Computed values

InGaNAs [Pmm2] was studied in r²SCAN, where its calculated electronic band gap equals 0.00 eV. Within WC, CsBr2F [P4/mmm] is found to have a calculated electronic band gap of 1.73 eV. Within HSE06@PBE, GaBP2 [P3m1] (+3% biaxial strain in the (0001) plane) is found to have a calculated electronic band gap of 1.31 eV. In the lab, AlAs (sphalerite, F-43m) at ambient pressure shows a band gap of 2.23 eV (298 K). zinc-blende AlAs (at 2 GPa) was studied in revPBE, where its calculated electronic band gap equals 1.51 eV. Experiment gives unstrained Sr2TiO4 (I4/mmm) a band gap of 3.52 eV (powder, 295 K, diffuse reflectance). Ruddlesden-Popper Sr2TiO4 [I4/mmm] (-0.5% uniaxial strain along [001]) was studied in PBEsol, where its calculated electronic band gap equals 1.96 eV. LiBGeO4 [I-4] (at 6 GPa) was studied in GW (G0W0 from PBE), where its calculated electronic band gap equals 7.79 eV. ordered In0.5Sc0.5N [P-4m2] (on the lattice of InGaN2) was studied in PBE, where its calculated electronic band gap equals 1.40 eV. Si2N2O [Cmc2_1] (at 6 GPa) was studied in GLLB-SC, where its calculated electronic band gap equals 8.49 eV. Within revTPSS, Na3ScIn2S6 [C2/m] is found to have a calculated electronic band gap of 2.02 eV. When BP (F-43m) is measured, the band gap is 2.0 eV (adamantine, 300 K). Within GW (G0W0 from PBE), zinc-blende BP [F-43m] is found to have a calculated electronic band gap of 1.92 eV. Within r2SCANh, ordered LiZn0.25Cd0.75As [P-43m] is found to have a calculated electronic band gap of 1.15 eV. In experiments on unstrained NaBr (Fm-3m), the band gap is 7.7 eV (single crystal). Within PBEsol+D3(BJ), NaCl-type NaBr (+2% biaxial strain in the (111) plane) is found to have a calculated electronic band gap of 4.08 eV. ordered Ga0.5Al0.5N [P4/mmm] (-1.5% uniaxial strain along [110]) was studied in PBE0@PBE, where its calculated electronic band gap equals 3.11 eV. Within HSE03, TiPdGe [F-43m] (at 20 GPa) is found to have a calculated electronic band gap of 0.98 eV. BaMg4 [I4/mmm] was studied in LDA, where its calculated electronic band gap equals 0.00 eV. Experiment gives CdSe (wurtzite, P63mc) at ambient pressure a band gap of 1.73 eV (at Γ). Within HSE06@PBE, wurtzite CdSe (at 4 GPa) is found to have a calculated electronic band gap of 1.60 eV. Within PBE, Si2N [P4_2/mnm] is found to have a calculated electronic band gap of 0.00 eV. When ZnS (zinc blende, F-43m) at ambient pressure is measured, the band gap is 3.7 eV. Within HSE06@PBE, zinc-blende ZnS (at 5 GPa) is found to have a calculated electronic band gap of 3.71 eV. Measurements on unstrained ZnO (zinc blende, F-43m) find a band gap of 3.27 eV. ZnO [F-43m] (+2.25% biaxial strain in the (001) plane) was studied in RPBE, where its calculated electronic band gap equals 0.56 eV. Within HSE06@PBE, ordered ZnS0.5Se0.5 [P3m1] (-0.8% biaxial strain in the (0001) plane) is found to have a calculated electronic band gap of 2.64 eV. Experimentally, RuTe2 (Pa-3) has a band gap of 0.39 eV (single crystal, optical absorption). cubic RuTe2 was studied in revPBE, where its calculated electronic band gap equals 0.00 eV. Within B3LYP, PbMg2N2 [P-3m1] (remark: doubtful: the step to a band edge, which was taken from another method's bands, may not hold here) is found to have a calculated electronic band gap of 1.01 eV. In experiments on LiInO2 (I41/amd), the optical gap is 4.0 eV (from a Tauc plot, at an unstated temperature, by diffuse reflectance, on a powder). Within HSE06@PBE, LiInO2 [I41/amd] (-1% biaxial strain in the (001) plane) is found to have a calculated electronic band gap of 3.29 eV. Within B3LYP, antifluorite Na2S [Fm-3m] (at 2 GPa) is found to have a calculated electronic band gap of 4.21 eV.